Simulation summary

Ga8 In7 Sb16 V1 (I4̄2m, tetragonal)
functional: r²SCAN+rVV10
enthalpy of formation: -0.15 eV per atom

As1 Sb3 Te6 (R3m, rhombohedral)
functional: r²SCANh
average volume per atom: 32.6 Å3/atom

Bi8 La10 O27 (P1, triclinic)
functional: DD-RSH-CAM with spin-orbit coupling
calculated bandgap energy: 2.88 eV

Ho1 K3 O8 P2 (P2₁/m, monoclinic)
functional: HSE
remark: 4f levels left out
calculated direct band gap: 7.11 eV

Al1 Lu2 Ni2(001) surface (Immm, orthorhombic), non-spin-polarized
functional: DFT-LDA
E_surf: 1.54 J m-2

alpha-CaZn₂(PO₄)₂
functional: HSE
magnetization M: 0.00 Bohr magnetons per atom

chalcopyrite MgSnSb₂(110) surface
functional: r²SCAN+rVV10
ionization energy: 5.06 eV

Pd2PtCu (Cmmm)
functional: r²SCAN
magnetization M: 0.00 Bohr magnetons per atom

B1 Re1 W1(131) surface (Fmmm, orthorhombic)
functional: BEEF-vdW, on RPBE's structures
H adsorption energy (BEEF-vdW): -0.50 eV
CO adsorption energy (BEEF-vdW): -1.92 eV
BEEF-vdW adsorption energy difference E_ads(H) − E_ads(CO): 1.42 eV

fergusonite SmNbO₄
functional: r²SCAN
static dielectric constant κ: 20.0
observed: static permittivity 17.3 (polycrystal, 95.6% dense, Hakki-Coleman microwave resonator)

δ-HfN(100) surface, slab: large
functional: r²SCAN
DFT-r2SCAN adsorption energy of atomic fluorine: -2.873 eV

Pd5Si2 (C2/c), (111) surface
functional: r²SCAN
DFT-r2SCAN CO adsorption energy: -1.363 eV

La2 O5 Ti1 (Cmcm, orthorhombic)
functional: HSE
calculated direct band gap: 4.85 eV
calculated E_g (with SOC): 4.78 eV
density: 5.32 g/cm^3
signed distance to the hull of all other phases (positive above): 26 meV/atom
observed: La2 O5 Ti1 (Pnma): density 5500 kg/m³

Co7 Dy3 Mn2 (R3̄m, rhombohedral)
functional: r²SCAN
mean E_vac for a set of vacancies: 1.70 eV

Al2 Fe3 Si4(010) surface (Cmcm, orthorhombic), non-spin-polarized
functional: r²SCAN
E_surf: 1.95 J m-2

Zr4NbN4 (I4/m)
functional: r²SCAN, with the LDA for the positron
defect-free positron lifetime τ_bulk: 137 ps

TaS5 (P21/m)
functional: r²SCAN+rVV10
incompressibility: 34 GPa

Bi5 In1 Zn2(201̄) surface (Cm, monoclinic)
functional: RPBE
E_surf: 0.12 J m-2

Rh48 Sc1 W23 (Pm, monoclinic), non-spin-polarized
functional: r²SCAN
enthalpy of formation: -0.28 eV per atom

Mg1 Sn3 Sr3(001) surface (Pmmn, orthorhombic)
functional: r²SCAN
r2SCAN E_ads(NH₃, molecular): -0.71 eV

Ni7 Rh1 Si16 (Fm3̄m, cubic)
functional: r²SCAN
average volume per atom: 13.2 Å3/atom

Hf3GeN (Cmcm)
functional: r²SCAN
elongation of the Wulff shape: 1.23
Wulff shape flatness: 1.03
area fraction of the dominant facet family in the Wulff shape: 53 %
Wulff-averaged surface energy: 1.904 J m-2
nanoparticle formation energy (size 5 nm): -0.963 eV per atom
Wulff crystal sphericity: 0.91

Ho2NiIn (Cmcm), (010) surface, slab: large
functional: RPBE
RPBE adsorption energy of H: -0.668 eV
energy of adsorption of CO (GGA-RPBE): -1.72 eV
H adsorption energy minus CO adsorption energy (RPBE): 1.05 eV

Cd3 Hg1 S4 (P4̄3m, cubic)
functional: r²SCAN+rVV10, harmonic
min ω_opt(Γ) (r2SCAN, < 0 if imaginary): 31 cm-1
highest Γ-point phonon frequency without LO-TO splitting (r2SCAN): 290 cm-1
lowest cell-doubling phonon frequency (r2SCAN, negative if imaginary): 25 cm-1
r²SCAN minimum phonon frequency (negative if imaginary, otherwise set to 0): 0 cm-1
maximum phonon wavenumber at the r2SCAN level: 301 cm-1
average phonon frequency ⟨ω⟩ calculated with r2SCAN: 169 cm-1